Computed values

Q: What does PBE give for ordered Sn0.25Si0.75O2 in C2/m, no. 12?
A: The effective mass of electrons is 0.35 m_0.

Q: What does PBEsol give for Nb5Si3 in P63/mcm?
A: The average volume per atom is 15.9 A^3/atom.
In experiments on Nb5Si3 (I4/mcm), the volume is 15.91 Å³/atom (diffraction).

Q: What does SevenNet-0+D3(BJ) (machine-learned potential) give for Sr2Si (strontium silicide) in Pnma, no. 62?
A: The average volume per atom is 32.0 A^3/atom.
Experiment gives it a volume of 33.35 Å³/atom (diffraction).

Q: What does mBJ give for CO2 in P63/mmc, no. 194?
A: The effective mass of electrons is 0.53 m_0.